Calculated properties

Al3GaSb4 (space group P-43m) | GGA-PBEsol | bulk modulus 54 GPa
ordered Hf$_{0.5}$Zr$_{0.5}$O$_2$ (space group Pban, No. 50) | GGA-PBE | static dielectric constant 159; vs experiment: Hf0.5Zr0.5O2 (orthorhombic Pca2_1 (ferroelectric), Pca21): static permittivity = 32 (film, 10 nm, 300 K, capacitance-electric field measurement)
ordered NbS$_{1.5}$Se$_{0.5}$ (space group P3m1, No. 156), arsenic at the selenium position, substituted fraction x = 1/4 | PBE+D3(BJ) | electronic density of states near the Fermi level (within about 0.4 eV) 0.700 states/eV per atom
Ga$_3$ScAl$_2$N$_6$ (space group P31m, No. 157) | GGA-PBEsol | formation energy per atom -1.1 eV/atom